Computed values

| formula | space group | system | functional | remark | result | measured |
|---|---|---|---|---|---|---|
| Ga$_{2}$Ag$_{2}$PtPd$_{3}$ | I4mm | - | AM05 | doubtful: it includes the strain energy of another functional's geometry | mixing enthalpy with respect to P4/mmm Pt$_{2}$AgGa and P4/mmm Pd$_{2}$AgGa -4.267 meV/atom | - |
| SnBi$_{2}$CaO$_{6}$ | R3 | - | r²SCAN0+SOC | - | calculated energy band gap 4.6 eV | - |
| In4SeS3 | Cm | -0.5% biaxial strain in the (100) plane | r²SCAN+D3(BJ) | - | d$_{max}$ from S to its first coordination shell 2.528 angstrom; out-of-plane strain normal to (100) 0.364 % | - |
| NbTaSc$_{2}$Se$_{8}$ | C2 | - | PBEsol | without LO-TO splitting | highest Γ-point phonon frequency 275 cm⁻¹ | - |
| GeH3Cl | Cmc21 | - | rVV10 | - | calculated energy band gap 4.2 eV | - |
| MnCo2Ga3 | P4/mmm | -1.2% biaxial strain in the (110) plane | PET-OMat-S (machine-learned potential) | - | lowest zone-center optical phonon frequency (negative if imaginary) 99.82 cm⁻¹ | - |
| Ba3As2P4N8O6 | P-1 | -2.4% uniaxial strain along [001] | PBEsol | - | E(ε) − E(0) 3.678 meV/atom; axial stress under uniaxial loading (tensile positive) -3.608 GPa | - |
| CsKIn2Cl6 | R3 | - | PBEsol | - | Debye temperature Θ$_{D}$ from the average sound velocity 136.7 K | - |
| CsLiOsO4 | I-4 | - | HSE06 | - | calculated minimum direct energy gap 2.420 eV | - |
| selenium(IV) oxide | Pmc2$_{1}$ | uniaxial strain ∥ [010]: +3%, transverse dimensions constant | HSE06+D3 | - | calculated energy band gap 5.2 eV | - |
| Y$_{2}$TeS | R3m | - | PBEsol | - | bulk modulus B 83 GPa | - |
| BeSrSbH | P3m1 | - | r²SCAN+rVV10 | - | harmonic mean of the directional hole effective masses 0.451 m₀ | - |
| AlS | P63/mmc | at 3 GPa | HSE06+D3 | - | lowest zone-center optical phonon frequency (negative if imaginary) 38.32 cm⁻¹ | - |
| Ti$_{2}$LiAs$_{3}$ | P$\bar{4}$m2 | - | PET-OMat-S (machine-learned potential) | - | cell volume per atom 17 A^3/atom | - |
| In3BAs3Sb | Pmm2 | - | PBEsol | without LO-TO splitting | highest Γ-point phonon frequency 536 cm⁻¹ | - |
| Hf2TaCN2 | I4mm | - | PBEsol | - | cell volume per atom 11 A^3/atom | - |
| zinc-blende GaSb | F-43m | - | PBEsol | - | mean κ$_{lat}$ (T = 300 K) 31.31 W/(m K); average κ$_{L}$ at 300 K (isotopically pure) 32.15 W/(m K) | thermal conductivity = 0.33 W/(cm K) (zincblende) |
| BAl$_{4}$Sb$_{5}$ | Cm | - | PBEsol | - | bulk modulus B 60 GPa | - |
| beryllium sulphide | P4$_{2}$/mnm | - | PET-OMAD-S (machine-learned potential) | without LO-TO splitting | highest Γ-point phonon frequency 622 cm⁻¹ | - |
| AlN | Fm-3m | - | evGW0@r²SCAN | - | calculated minimum direct energy gap 8.203 eV | AlN (F-43m): smallest direct gap = 5.93 eV (film, spectroscopic ellipsometry) |
| VMgO$_{3}$ | Cmcm | - | HSE06 | - | max. atomic spin moment m$_{s}$ 0.784 Bohr magnetons | - |
| pyrite-type platinum pernitride | - | +2.4% biaxial strain in (001), no Poisson relaxation | r²SCAN | without LO-TO splitting | highest Γ-point phonon frequency 863 cm⁻¹ | unstrained PtN2 (Pa-3): highest zone-centre phonon = 892 cm⁻¹ (Raman) |
| MoV$_{2}$TaP$_{4}$ | Pmm2 | - | r²SCAN+D3(BJ)-ATM | - | cell volume per atom 14 A^3/atom | - |
| ZnHg$_{2}$CdS$_{4}$ | Cm | - | Stillinger-Weber (force field) | - | shear modulus (VRH average) 26.56 GPa; VRH Young's modulus 70.43 GPa; highest Γ-point phonon frequency of the simulation cell 423.0 cm⁻¹; ν (Hill average) 0.326; longitudinal acoustic velocity (polycrystalline average) 4.067 km s⁻¹; shear sound speed (polycrystalline) 2.067 km s⁻¹ | - |
| SnZnCa$_{2}$N | P4/mmm | - | TM | - | ΔE$_{f}$ -0.6 eV per atom | - |
| GaBr$_{2}$I | P6$_{3}$/mmc | (11$\bar{2}$0) in-plane biaxial strain of -1% | LDA | doubtful: it relaxed to a cell whose proportions differ from the given one's by over 8% | cell volume per atom 35 A^3/atom | - |
| Ga$_{5}$N$_{2}$As$_{2}$Sb | R3m | (0001) in-plane biaxial strain of +1% | PBEsol | - | E(ε) − E(0) 1.730 meV/atom; average of the two in-plane principal stresses (tension taken as positive) 1.487 GPa | - |
| Al$_{2}$Ga$_{2}$ScN$_{5}$ | R3m | (0001) in-plane biaxial strain of +0.5% | GW (G0W0@HSE06) | - | calculated energy band gap 4.1 eV | - |
| 15R-silicon carbide | - | (11$\bar{2}$0) in-plane biaxial strain of +0.8% | r²SCAN | - | cell volume per atom 10 A^3/atom | unstrained SiC (P3m1): volume = 10.34 Å³/atom (diffraction) |
| Mo$_{3}$Nb$_{2}$Ta | Amm2 | - | PET-MAD-S 1.6 (machine-learned potential) | without LO-TO splitting | highest Γ-point phonon frequency 218 cm⁻¹ | - |
| Nb$_{2}$Ta$_{2}$GeSi | P4mm | - | mBEEF | - | DOS near E$_{F}$ (about ±0.2 eV) 0.485 states/eV per atom | - |
| Al$_{2}$GaAg$_{2}$ | P2/m | - | mBEEF | - | cell volume per atom 18 A^3/atom | - |